At the HSE06@PBE level, ordered Cd0.5Zn0.5Te (P3m1) shows a theoretical smallest direct gap of 1.478 eV. According to PBEsol+U, ilmenite-type cadmium metatitanate has a theoretical smallest direct gap of 3.075 eV. In experiments on CdTiO3 (R-3), the band gap is 4.0 eV (film, 151.04 nm, UV-Vis transmission). According to r²SCAN+D3(BJ)-ATM, gamma-GaSe (R3m) has a theoretical smallest direct gap of 1.479 eV. In the lab, GaSe (R3m) shows a band gap of 2.0 eV. According to HSE06@PBE, HfSi2O6 (C222) (+2.4% [100]/[001] shear strain) has a theoretical smallest direct gap of 6.950 eV. At the PBE0@PBE level, ZnSiO3 (zinc metasilicate) (Imm2) (Imm2 before geometry optimization) shows a theoretical smallest direct gap of 5.273 eV. According to LDA, GaB2N3 (Cmcm) (at the lattice parameters of AlB2N3) has a theoretical smallest direct gap of 2.613 eV. At the r²SCAN+rVV10 level, WSTe (P-3m1) (biaxial ε∥ = -0.75%, (0001) plane) shows a theoretical smallest direct gap of 1.627 eV. According to HSE06@PBE, Al3P2As (C222) (+2.4% biaxial strain in the (001) plane, other dimensions held) has a theoretical smallest direct gap of 2.119 eV. At the PBE level, ordered Ge2.5Si0.5N4 (R-3m) (biaxial ε∥ = -1%, (10-10) plane) shows a theoretical smallest direct gap of 2.190 eV. According to revPBE, a 2D sheet of BePTe3 has a theoretical smallest direct gap of 0.456 eV. According to GLLB-SC, CuP2 (copper diphosphide) (P2_1/c) has a theoretical smallest direct gap of 1.552 eV. According to PBE0@PBE, GeSi2N4 (P2_1/m) has a theoretical smallest direct gap of 5.898 eV. According to GW (G₀W₀@PBE), LiBSe2 (P3m1) (-1.5% biaxial strain in the (0001) plane) (remark: doubtful: the step to a band edge, which was taken from another method's bands, may not hold here) has a theoretical smallest direct gap of 1.069 eV. According to MS2, Sc2YLaO6 (P-3m1) has a theoretical smallest direct gap of 3.611 eV. At the r²SCANh level, TaBiSn2O6 (Pmm2) shows a theoretical smallest direct gap of 2.595 eV. At the HSE06 level, wurtzite InN (P63mc) (-4.5% biaxial strain in the (10-10) plane) shows a theoretical smallest direct gap of 0.730 eV. In experiments on unstrained InN (wurtzite, P63mc), the band gap is 0.69 eV (0 K). According to PBE, NaNbO3 (Amm2) (-3% uniaxial strain along [010]) has a theoretical smallest direct gap of 2.857 eV. In the lab, unstrained NaNbO3 (Pbcm) shows a smallest direct gap of 4.45 eV (295 K, spectroscopic ellipsometry). According to HSE06@PBE, SnSiS2Se2 (C2) (+4.5% biaxial strain in the (001) plane, other dimensions held) has a theoretical smallest direct gap of 2.732 eV. According to HSE06@PBE, ordered InP0.5As0.5 (Cm) has a theoretical smallest direct gap of 0.762 eV. At the WC+SOC level, GaAlPAs (R3m) shows a theoretical smallest direct gap of 1.177 eV. At the HSE06@PBE level, wurtzite CdTe (P63mc) (+0.8% biaxial strain in the (0001) plane) shows a theoretical smallest direct gap of 1.532 eV. As measured, CdTe (P63mc) has a band gap of 1.47 eV (film, UV-Vis absorption). At the SCAN level, γ-copper monoiodide (at a pressure of 4 GPa) shows a theoretical smallest direct gap of 1.734 eV. Experiment gives CuI (γ, F-43m) at ambient pressure a band gap of 3.1 eV (direct). At the LDA level, PbPSe3 (P2_1/c) (remark: doubtful: the k-points may have missed a band edge, or a crossing of bands) shows a theoretical smallest direct gap of 1.701 eV. At the HSE06 level, ordered Sn0.125Ge0.125Si0.75 (P3m1) shows a theoretical smallest direct gap of 0.500 eV.